DFT results

CaPdSi3 in I4mm by r2SCAN meta-GGA -> mean atomic volume 17.6 Å³ per atom
monoclinic C$_{15}$H$_{18}$ClNO$_4$S in P2$_1$ by r2SCAN+rVV10 -> mean atomic volume 9.9 Å³ per atom
monoclinic Zr$_3$Co$_3$Si in C2/m by r2SCAN meta-GGA -> mean atomic volume 15.9 Å³ per atom
hexagonal Hf$_6$CrAl$_2$ in P$\bar{6}$2m by r2SCAN meta-GGA -> mean atomic volume 20.0 Å³ per atom
orthorhombic Y$_5$Pd$_4$Si$_6$ in Immm by r2SCAN meta-GGA -> mean atomic volume 18.8 Å³ per atom
La12Co6Sn in Im-3 by r2SCAN meta-GGA -> mean atomic volume 27.9 Å³ per atom
TlScIn2Br6 in R-3 by r2SCAN+rVV10 -> mean atomic volume 34.0 Å³ per atom
cubic Na$_8$ZrP$_4$ in Fd$\bar{3}$m by r2SCAN meta-GGA -> mean atomic volume 24.2 Å³ per atom
orthorhombic BaSr$_5$Ca$_6$ in Immm by r2SCAN meta-GGA -> mean atomic volume 50.4 Å³ per atom
rhombohedral Ba$_4$CeS$_6$ in R$\bar{3}$c by r2SCAN+rVV10 -> mean atomic volume 29.7 Å³ per atom
orthorhombic Ca$_2$CoRh$_2$Ir$_2$B$_4$ in Fmmm by r2SCAN meta-GGA -> mean atomic volume 13.1 Å³ per atom
orthorhombic Ti$_2$Rh$_5$Pt in Pbam by r2SCAN meta-GGA -> mean atomic volume 14.1 Å³ per atom
Y4GeSb2Se in P2/m by r2SCAN+rVV10 -> mean atomic volume 27.0 Å³ per atom
C11H12Au2Cl8N2 in Ima2 by r2SCAN+rVV10 -> mean atomic volume 14.2 Å³ per atom
orthorhombic ScHf$_2$Co in Pnma by r2SCAN meta-GGA -> mean atomic volume 19.6 Å³ per atom
cubic HfCoPtZn in F$\bar{4}$3m by r2SCAN meta-GGA -> mean atomic volume 15.1 Å³ per atom
TiPTe in Immm by r2SCAN meta-GGA -> mean atomic volume 20.2 Å³ per atom
triclinic NbV$_2$Mo$_6$ in P$\bar{1}$ by r2SCAN meta-GGA -> mean atomic volume 15.3 Å³ per atom
monoclinic FrNp$_3$O$_9$ in P2/m by r2SCAN meta-GGA -> mean atomic volume 17.9 Å³ per atom
LiPaZrSe4 in Imma by r2SCAN+rVV10 -> mean atomic volume 26.0 Å³ per atom
hexagonal Mg$_2$RuGe in P6$_3$/mmc by r2SCAN meta-GGA -> mean atomic volume 17.4 Å³ per atom
K2Pt(CN)4I2 in P21/c by r2SCAN meta-GGA -> mean atomic volume 22.1 Å³ per atom; vs measured: volume 21.68 Å³/atom (diffraction)
tetragonal TiV$_4$Fe$_5$ in P4/mmm by r2SCAN meta-GGA -> mean atomic volume 12.8 Å³ per atom
rhombohedral YMgAu$_4$Zn$_2$ in R$\bar{3}$m by r2SCAN meta-GGA -> mean atomic volume 18.3 Å³ per atom